First-principles data

crystal  space group  system  functional  remark  result  experiment
La2O2(CO3)  Ama2  holes  r²SCAN + SOC  -  thermopower at 900 K for a doping level of 1e+18 cm⁻³ 795 μV/K; thermopower at 900 K for a doping level of 1e+19 cm⁻³ 597 μV/K; thermopower at 900 K for a doping level of 1e+20 cm⁻³ 399 μV/K; thermopower at 900 K for a doping level of 1e+21 cm⁻³ 204 μV/K  -
BaAg2Te2  Pnma  -  r²SCAN+rVV10  without LO-TO splitting  maximum zone-center phonon frequency (no LO-TO splitting) 149 1/cm  -
tetragonal Cl₄KTl  I4₁/a  hole transport  HSE06 + SOC  The holes are so heavy that they may hop rather than move in bands, which the calculation assumes  thermopower at 300 K for a doping level of 1e+18 cm⁻³ 738 μV/K; thermopower at 300 K for a doping level of 1e+19 cm⁻³ 540 μV/K; thermopower at 300 K for a doping level of 1e+20 cm⁻³ 343 μV/K; thermopower at 300 K for a doping level of 1e+21 cm⁻³ 157 μV/K  -
ThTe2I2  C2/m  -  r²SCAN+rVV10  -  shortest Te–Te distance 2.74 angstrom; distance between the nearest thorium and iodine atoms 3.16 angstrom  -
orthorhombic BaCuErS₃  Cmcm  electrons in the conduction band  HSE06  -  thermopower at 300 K for a doping level of 1e+18 cm⁻³ -420 μV/K; thermopower at 300 K for a doping level of 1e+19 cm⁻³ -228 μV/K; thermopower at 300 K for a doping level of 1e+20 cm⁻³ -78 μV/K  -
monoclinic BiCsO₂  C2/c  -  r²SCAN  -  ε_∞ 3.62; ionic part of the relative permittivity 8.06; index of refraction 1.90; birefringence δ 0.286; sub-gap reflectivity R 0.097; electronic polarizability α_e 10.9 Å³ per formula unit  -
Ba2ZnGe2O7  P-421m  -  r²SCAN  -  electron Fröhlich parameter α_e 2.29; electron-polaron binding energy E_b 113 meV; polaron effective mass m*_p (electron) 0.62 mₑ; hole–LO-phonon Fröhlich coupling α_h 6.83; average LO phonon energy 48 meV  -
trigonal germanium nitride (Ge₃N₄)  P31c  -  r²SCAN  -  ordinary index of refraction n_o (E ⊥ c) 2.190; refractive index for light polarized along the c axis 2.179  Ge3N4 (Fd-3m): refractive index 2.4 (Brillouin scattering combined with laser ultrasonics)
tetragonal Hf₂Ni₄Sb₄Zr  I-42m  at 600 K  r²SCAN  -  phonon frequency below which 50% of the heat is carried 52 1/cm; phonon frequency below which 90% of the heat is carried 130 1/cm  -
tetragonal NiPRh  P4/nmm  -  r²SCAN + SOC  The undoped crystal's own electrons and holes change the coefficient by 10 μV/K or more up to 10²¹ per cm³ at 300 K, up to 10²¹ at 600 K and up to 10²¹ at 900 K, and the second set's often at heavier doping and lower temperature too. Those values, of which some even have their sign reversed, hang on the overlap, and on giving electrons and holes the same relaxation time. r2SCAN can close a real gap  S_undoped(300 K) with DOS scattering -6 μV/K; S_undoped(600 K) with DOS scattering -12 μV/K; S_undoped(900 K) with DOS scattering -18 μV/K  -
monoclinic ferric phosphate  P2₁/c  at 300 K  r²SCAN+U  -  intragrain lattice thermal conductivity along a for a grain size of 100 nm 1.8 W/m-K; lattice thermal conductivity along the b axis within a single 100 nm grain 1.8 W/m-K; lattice contribution to the thermal conductivity along c within one grain of size 100 nm 2.1 W/m-K  -
rhombohedral scandium(III) telluride (Sc₂Te₃)  R-3  -  r²SCAN + SOC  The undoped crystal's own electrons and holes change the coefficient by 10 μV/K or more up to 10¹⁸ per cm³ at 300 K, up to 10¹⁹ at 600 K and up to 10²⁰ at 900 K, and the second set's often at heavier doping and lower temperature too. Those values hang on the gap, and on giving electrons and holes the same relaxation time. r2SCAN usually makes a gap too narrow. HSE06 gives these bands a gap of 0.56 eV  undoped conductivity σ along lattice vector a divided by scattering time τ at 300 K 0.097 ×10¹⁸ per Ω m s; undoped conductivity σ along lattice vector a divided by scattering time τ at 600 K 1.5 ×10¹⁸ per Ω m s; undoped conductivity σ along lattice vector a divided by scattering time τ at 900 K 4.4 ×10¹⁸ per Ω m s; c-axis electrical conductivity per relaxation time σ/τ of the undoped material at 300 K 0.046 ×10¹⁸ per Ω m s; c-axis electrical conductivity per relaxation time σ/τ of the undoped material at 600 K 0.98 ×10¹⁸ per Ω m s; c-axis electrical conductivity per relaxation time σ/τ of the undoped material at 900 K 3.1 ×10¹⁸ per Ω m s  -
Fe2SiO4  Pnma  at 300 K  r²SCAN+U  -  intragrain lattice thermal conductivity along a for a grain size of 100 nm 1.8 W/m-K; lattice thermal conductivity along the b axis within a single 100 nm grain 4.3 W/m-K; lattice contribution to the thermal conductivity along c within one grain of size 100 nm 3.7 W/m-K  -
CaFeOSe  Pnma  at 300 K  r²SCAN  -  κ_lat (a axis) 5.1 W/m-K; κ_L,b 5.7 W/m-K; c-axis phonon thermal conductivity k_ph 4.0 W/m-K  -
monoclinic Se₂Te  P2₁  -  r²SCAN and r²SCAN+rVV10  -  highest LO frequency of the IR-active modes 227 1/cm  -
monoclinic CaCd₂O₄Rb₂  C2/m  at 300 K  r²SCAN  -  phonon frequency below which 50% of the heat is carried 46 1/cm; phonon frequency below which 90% of the heat is carried 177 1/cm  -
monoclinic FeGaLa₂O₆  P2₁/c  at 600 K  r²SCAN+U  -  frequency at which the normalised accumulated lattice thermal conductivity for 100 nm crystallites reaches 50% 65 1/cm; frequency at which the normalised accumulated lattice thermal conductivity for 100 nm crystallites reaches 90% 339 1/cm  -
tetragonal thorium nitride iodide (ThNI)  P4/nmm  -  r²SCAN and r²SCAN+rVV10  -  static k value 16.7  -
chalcopyrite copper aluminum diselenide  -  -  HSE06  -  ε_∞ 6.34; index of refraction 2.52; birefringence δ 0.007; sub-gap reflectivity R 0.186; electronic polarizability α_e 13.2 Å³ per formula unit  electronic permittivity 6.3 (298 K, from refractive index squared), refractive index 2.6 (chalcopyrite)
Ba(BrO3)2  C2/c  electrons  r²SCAN + SOC  -  thermopower at 300 K for a doping level of 1e+18 cm⁻³ -661 μV/K; thermopower at 300 K for a doping level of 1e+19 cm⁻³ -463 μV/K; thermopower at 300 K for a doping level of 1e+20 cm⁻³ -265 μV/K; thermopower at 300 K for a doping level of 1e+21 cm⁻³ -79 μV/K  -
trigonal AlBiO₆Te  P312  -  r²SCAN  -  E_hull 0.0 meV per atom; cohesive energy per atom 4.63 eV per atom; density ρ 6.81 g/cm3; energy of formation including the spin-orbit interaction -1.764 eV per atom  -
beta-RbMnCl₃·2H₂O  -  -  r²SCAN+U  has imaginary modes  most negative vibrational frequency of the lattice -20 1/cm; high-frequency edge of the phonon DOS 3658 1/cm; highest LO phonon frequency at Γ 3658 1/cm  -
tetragonal BCaN₃Sr₂  P4/mmm  -  r²SCAN  without LO-TO splitting  maximum zone-center phonon frequency (no LO-TO splitting) 1712 1/cm  -
Zr4CuP  P4/mcc  -  r²SCAN  -  Zr-projected ⟨ω_ph⟩ 150 1/cm; Cu-projected ⟨ω_ph⟩ 155 1/cm; P-projected ⟨ω_ph⟩ 262 1/cm  -